When monoclinic LiMgCdAlS4 (space group Pc, #7) is calculated with r2SCAN+rVV10, the volume per atom is 21.5 Å³/atom.
We ran DFT (r2SCAN) on monoclinic Ni2Pd6CuAu3Al6 (space group Cm, #8) and found that its bulk modulus K is 161 GPa.
We ran DFT (r2SCAN) on W7Mn2Pt3 (space group P4/mmm) and found that its shear modulus of elasticity is 110 GPa and its tensile modulus is 290 GPa.
When monoclinic Pt3GeO8 (space group C2/m, #12) is calculated with an optimally tuned hybrid (PBE-based, with a spin-orbit correction), the computed smallest vertical gap minus fundamental gap at the optimally tuned hybrid level is 0.13 eV.
In the lab, CaTi2O4 (Cmcm) shows a volume of 10.87 Å³/atom (diffraction). When orthorhombic CaTi2O4 (space group Cmcm, #63) is calculated with hybrid DFT (HSE06), the volume per atom is 10.9 Å³/atom.
When monoclinic Al3AsP2 (space group Cc, #9) is calculated with r2SCAN+rVV10, the crystallographic density Dx is 2.86 g/cc, the formation energy ΔEcp relative to the most competing phases is 3 meV/atom and the cohesive energy Ec is 4.26 eV per atom.
When orthorhombic Sc5AgIn2 (space group Cmmm, #65) is calculated with DFT (r2SCAN), the shear modulus of elasticity is 38 GPa and the tensile modulus is 98 GPa.
We ran r2SCAN+U on triclinic Cu5AuGe5BO18 (space group P1, #1) and found that its largest site-resolved magnetic moment is 0.70 Bohr magnetons, its magnetic polarization J is 0.00 T and its magnetic energy difference ΔE = E_other − EFM (lowest-energy other order) is -23 meV per magnetic atom.